Computed values

cubic SrRuO3 [Pm-3m, No. 221] was studied in PBE, where its lowest Γ-point phonon frequency excluding acoustic modes (imaginary reported as negative) equals 101.9 cm^-1.
HgMg4Te5 [I-4] was studied in LAK, where its m_e* equals 0.23 m₀.
monoclinic InGa2Al3P6 [Cm, No. 8] was studied in SevenNet-l3i5 (machine-learned potential), where its Voigt–Reuss–Hill shear modulus equals 38.73 GPa and its Young's modulus E in the Hill approximation equals 98.75 GPa.
Within PBEsol, monoclinic CuCo2BiO4 [C2/m, No. 12] (at 15 gigapascals) is found to have an a-axis lattice constant of 12.46 Å, a b-axis lattice constant of 2.866 Å, a c-axis length of 4.700 Å, a calculated density of 9.073 g/cm3, an average nearest-neighbour interatomic distance of 1.925 Å and a shortest Cu nearest-neighbour distance of 2.072 Å.
Within HSEsol, a two-dimensional (2D) nanosheet of GeSb2S4 (remark: doubtful) is found to have an electron affinity (EA) of 5.97 eV.
scheelite-type ThGeO4 (biaxial ε_∥ = -1.5%, (001) plane) was studied in r2SCAN, where its lowest Γ-point phonon frequency excluding acoustic modes (imaginary reported as negative) equals 110.0 cm^-1, its average electronic part of the relative permittivity equals 4.098, its isotropically averaged refractive index n(λ → ∞) equals 2.024 and its birefringence Δn (n_e − n_o) equals 0.013. In the lab, unstrained ThGeO4 (I41/amd) shows a refractive index of 1.954 (at 589 nm, along c, polarizing microscope).
monoclinic Cr3Se4 was studied in LAK, where its magnetic moment per atom equals 1.43 Bohr magnetons per atom.
Within revTPSS, tetragonal TaWRu3Co3 [P4mm, No. 99] (biaxial ε_∥ = +0.75%, (001) plane) is found to have a D(E) averaged from about 0.2 eV below to about 0.2 eV above E_F of 0.836 states/eV per atom, an energy relative to the unstrained structure of 1.752 meV/atom and a mean in-plane normal stress in the tension-positive convention of 2.977 GPa.
cubic SbO2 [Fm-3m, No. 225] was studied in SevenNet-0 (machine-learned potential), where its cell volume per atom equals 12.2 Å^3/atom. Experiment gives SbO2 (Pna21) a volume of 12.83 Å³/atom (diffraction).
Within r2SCAN, Pt2Ni2SiGe3 [Pm] (-1.5% biaxial strain in the (010) plane) is found to have a cell volume per atom of 14.5 Å^3/atom.
Within PBEsol, double perovskite Cs2NaYCl6 (remark: without LO-TO splitting) is found to have a maximum zone-center phonon frequency (no LO-TO splitting) of 285 cm^-1. Experimentally, it has a highest zone-centre phonon of 285 cm⁻¹ (Raman spectroscopy).
Within PBEsol, monoclinic FeMoSi2 [P21, No. 4] (+1.5% shear, axes [010] and [100]) is found to have an average nearest-neighbour interatomic distance of 2.330 Å, a shortest Fe nearest-neighbour distance of 2.253 Å and a longest Fe bond length in the first coordination shell of 2.906 Å.